La2Pd3Au4 (Fmmm) / SOGGA / computed band gap 0.00 eV
Ge4Sn2Te3Se3 (C2/m) / PET-OMat-S (machine-learned potential) / bulk modulus 28 GPa
rhombohedral Bi₂Te₃ (R3̄m), +2.4% uniaxial strain along [0001] / HSE06+D3 / volume 35.1 Å³ per atom [measured: unstrained Bi2Te3 (R-3m): volume 33.87 Å³/atom (diffraction)]
N₂SeTi₂ (P3̄m1), on the lattice of Ti2N2S / MACE-MPA-0 (machine-learned potential) / bulk modulus 186 GPa
Al₃Co₂Ti₃ (P6̄2m) / HSE06 / lowest optical phonon at the zone centre (negative if imaginary) 168.6 cm⁻¹
AsN₇Ni₄ (R3) / r²SCAN / density 6.016 g/cm³ / mean distance to the nearest neighbour 1.566 Å / lattice constant a 6.835 Å / lattice constant c 8.346 Å / mean distance from the Ni site to its 6 nearest neighbours 2.097 Å
FeMgSc₂ (P4/mmm) / r²SCAN (remark: doubtful: differences from other cells or methods may come from unequal k-meshes, smearings or other settings) / shear modulus (Hill average) 44.11 GPa / Young's modulus (Hill average) 109.6 GPa / elastic constant C11 174.9 GPa / elastic constant C12 19.95 GPa / elastic constant C13 46.29 GPa / elastic constant C33 84.92 GPa
pseudobrookite-type Al₂O₅Ti, +1% uniaxial strain along [001] / r²SCAN / computed smallest direct gap 3.727 eV